compound	symmetry	experiment	functional	volume per atom [Å3/atom]
AlN (aluminum nitride)	No. 136	AlN (P63mc): volume 10.43 Å³/atom (diffraction)	HSE06	10.8
Nd2YIn3O9	P63cm	-	r²SCAN+rVV10	14.6
Rb2Er(SeO3)F3	No. 160	-	r²SCAN+rVV10	16.4
CdIn4Sn	No. 65	-	r2SCAN	25.9
YThSbAs	R3m	-	r²SCAN+rVV10	28.1
Cs2Te3	No. 36	-	PBEsol	42.5
BaGe2Te5	No. 1	-	r²SCAN+rVV10	34.5
Pd5CuHg3	No. 107	-	r2SCAN	16.3
CdTe (cadmium telluride)	No. 181	CdTe (F-43m): volume 34.01 Å³/atom (diffraction)	r²SCAN+rVV10	30.8
B2 cesium hydride	-	CsH (Fm-3m): volume 32.40 Å³/atom (diffraction)	r2SCAN	27.7
HgAl2S2	No. 187	-	r²SCAN+rVV10	23.8
MnTi2GeO6	No. 146	-	r²SCAN+U	11.7
CaAlC	No. 166	-	r2SCAN	16.8
CuGeF6	No. 2	-	r²SCAN+U	11.6
KCoO2	No. 129	volume 14.36 Å³/atom (diffraction)	r²SCAN+U+rVV10	14.1
KPo4Te3	No. 221	-	PBEsol	34.5
Ni4Ru2Rh	No. 139	-	r2SCAN	11.9
Mg2TaN3	Cmc21	-	r2SCAN	13.2
W7MoTe16	No. 6	-	HSE06	28.8
SiB4O8	No. 82	-	r2SCAN	13.4
MgSc2TiN4	No. 123	-	r2SCAN	10.6
MoO2Cl2 (molybdenum dioxydichloride)	No. 155	-	r2SCAN	25.2
TiNb2	Fd-3m	-	r2SCAN	18.7
GeO2 (germanium oxide)	No. 164	GeO2 (P42/mnm): volume 9.20 Å³/atom (diffraction)	r²SCAN+U	11.4
DySF (dysprosium sulfide fluoride)	No. 129	-	r²SCAN+rVV10	15.9
cubic spinel zinc germanate	No. 227	Zn2GeO4 (R-3): volume 13.41 Å³/atom (diffraction)	r2SCAN	10.3
K7NaNb8O16F16	No. 6	-	r²SCANh	15.2
Lu3MgAs3Te	I-43m	-	r2SCAN	23.8
Na8InGa17(N3)8N18	No. 6	-	r2SCAN	12.2
PbGeF6	No. 148	-	r2SCAN	12.6
Rh2PdSi	Pnma	-	r2SCAN	13.7
Cs3YBiSb	No. 57	-	r2SCAN	52.4